DFT results

Sn16Zn7Cd8PdSb32 (space group P-4) by r²SCAN+rVV10 -> volume 33 Å³ per atom
Cu2CdSiS4 (space group Pmn21) by HSE -> volume 19 Å³ per atom [experiment: volume 19.24 Å³/atom (diffraction)]
CaFe2O4-type In2SrO4 by an optimally tuned hybrid (PBE-based) -> tuned share of exact exchange at short range 23.6 %, spread of the Wannier function that it's tuned on 1.24 Å²
ZnNi14Si (space group I4/mmm) by r²SCAN -> net magnetic moment 0.5 μB per atom
GeSe2 (space group Fdd2) by r²SCAN+rVV10 -> density 4.38 g/cm³, energy above competing phases 11 meV/atom, cohesive energy 3.44 eV/atom [experiment: GeSe2 (orthorhombic): density 4.345 g/cm³; GeSe2 (phase not stated): cohesive energy 3.14 eV per atom (heats of formation)]
double perovskite RuLa2NaO6 by r²SCAN -> volume 13 Å³ per atom [experiment: volume 13.24 Å³/atom (diffraction)]
antiperovskite Sr3GeO (space group Pnma) by HSE -> calculated least direct gap 0.78 eV, calculated band gap with spin-orbit coupling 0.74 eV
NiAuBi2 (space group P-3m1), (10-11) surface, no spin by r²SCAN+rVV10 -> work function 4.4 eV
La2SbI2 (space group R-3m) by r²SCAN+rVV10 -> net magnetic moment 0.0 μB per atom
BiGaO4 (space group I41md), (100) surface by r²SCAN+U+rVV10 -> surface energy 1.1 J/m²
Ca5Sb3 (space group P63/mcm) by r²SCAN+rVV10 -> elongation of the equilibrium shape 1, flatness of the equilibrium shape 1.29, share of the equilibrium shape on its main form of face 31 %, mean surface energy of the equilibrium shape 0.758 J/m², formation energy of a 5 nm particle -1.005 eV per atom, sphericity of the equilibrium shape 0.95
La2SiO4CN2 (space group P21/c) by r²SCAN -> net magnetic moment 0.0 μB per atom
InMg5Sc2 (space group Amm2), (104) face by r²SCAN -> surface energy 1.0 J/m²
SrSbO2Cl (space group Cmcm) by r²SCAN+rVV10 -> elongation of the equilibrium shape 1.24, flatness of the equilibrium shape 1.467, share of the equilibrium shape on its main form of face 46 %, mean surface energy of the equilibrium shape 0.64 J/m², formation energy of a 5 nm particle -2.285 eV per atom, sphericity of the equilibrium shape 0.87
Cu8CaBa15O24 (space group C2) by r²SCAN+U -> bulk modulus 91 GPa
GeSiSe3 (space group P21/c) by vdW-DF3-opt2 -> formation energy -0.3 eV per atom